Simulation summary

With DFT-HSE06, we obtain for RbSeO2F [Pc] a theoretical bandgap energy of 3.81 eV.

With DFT-HSE06, we obtain for RbSb3O4I2 [P1] a theoretical bandgap energy of 3.28 eV.

Calculations on lithium zirconium nitride (Li2ZrN2) [P-3m1] with DD-r²SCANH with spin-orbit coupling yield a theoretical bandgap energy of 3.06 eV.

Calculations on TcIr4PtBe4 [P4/mmm] with DFT-PBEsol yield a theoretical bandgap energy of 0.00 eV.

Calculations on Cs2AgCl [R-3m] with DFT-HSE06 yield a theoretical bandgap energy of 1.91 eV.

Calculations on wurtzite-stannite Cu2CdGeS4 [Pmn21] with DFT-HSE06 yield a theoretical bandgap energy of 1.72 eV. Experiment gives it a band gap of 2.0 eV (wurtz-stannite, 300 K, average or recommended value).

With DFT-HSE06, we obtain for monoclinic Cu2GeS3 [Cc] a theoretical bandgap energy of 1.20 eV. As measured, it has a band gap of 1.59 eV (exciton photoluminescence).

Calculations on K3AuTe2 [R-3c] with DFT-HSE06 yield a theoretical bandgap energy of 2.97 eV.

With GW (G₀W₀@r²SCAN), we obtain for Zr3I2Br4 [Cm] (start: r²SCAN) a theoretical bandgap energy of 1.09 eV.

Calculations on LiMgIrAl [F-43m] with DFT-r2SCAN yield a theoretical bandgap energy of 0.00 eV.

Calculations on 1:2 ordered perovskite barium magnesium tantalate with DFT-HSE06 yield a theoretical bandgap energy of 4.89 eV.

Calculations on Ge2SeBr2 [Pmn21] with G0W0 with spin-orbit coupling yield a theoretical bandgap energy of 1.65 eV.

With DFT-r2SCAN, we obtain for YFeRuB2 [Fdd2] a theoretical bandgap energy of 0.00 eV.

With DD-RSH-CAM with spin-orbit coupling, we obtain for RbHg2PBr2 [P-4m2] a theoretical bandgap energy of 2.50 eV.

With DFT-HSE06, we obtain for ZnC2PH6Cl [P21/c] a theoretical bandgap energy of 4.30 eV.

Calculations on Ag2PdCl4 [Cmce] with DFT-HSE06 yield a theoretical bandgap energy of 2.33 eV.

Calculations on cadmium metagermanate (CdGeO3) [R-3c] with DFT-HSE06 yield a theoretical bandgap energy of 2.93 eV.

With DFT-HSE06, we obtain for InSiTe3 [R-3] a theoretical bandgap energy of 1.21 eV.

Calculations on PbBi2O4 [I4/mmm] with DFT-HSE06 yield a theoretical bandgap energy of 0.78 eV.

With DFT-HSE06, we obtain for CsInTeCl6 [F-43m] a theoretical bandgap energy of 3.18 eV.

With DFT-HSE06, we obtain for Dy3CuGeS7 [P63] (remark: 4f levels left out) a theoretical bandgap energy of 2.85 eV.

Calculations on Ca3AsI3 perovskite with HSE06+D3 yield a theoretical bandgap energy of 1.99 eV.

With DFT-HSE06, we obtain for ordered In0.5Al0.5S [C2/c] a theoretical bandgap energy of 1.14 eV.

Calculations on RbBi2F7 [Cmm2] with DFT-PBE yield a theoretical bandgap energy of 4.06 eV.

Calculations on Sr2VO4(OH) [P21/c] with DFT-HSE06 yield a theoretical bandgap energy of 5.47 eV.

With DFT-HSE06, we obtain for KCuTe2 [P4/mbm] a theoretical bandgap energy of 0.56 eV.

Calculations on CsBOF2 [Cmc21] with DFT-r2SCAN yield a theoretical bandgap energy of 5.97 eV.

Calculations on Na2AuAs [Cmcm] with DFT-HSE06 yield a theoretical bandgap energy of 0.69 eV.

With r²SCAN+rVV10, we obtain for Cs2YInBr6 [P21/c] a theoretical bandgap energy of 3.18 eV.

Calculations on α-tin monosulfide [Pnma] with DFT-HSE06 yield a theoretical bandgap energy of 1.36 eV. Experimentally, it has a band gap of 1.08 eV (300 K, optical absorption).

With GW (G₀W₀@r²SCAN), we obtain for potassium tritelluride (K2Te3) [Immm] (start: r²SCAN) a theoretical bandgap energy of 1.34 eV.

With DFT-PBE, we obtain for cobalt monogermanide (CoGe) [P-62m] a theoretical bandgap energy of 0.00 eV. Experiment gives CoGe (P213) a band gap of 0 eV (metallic, no gap).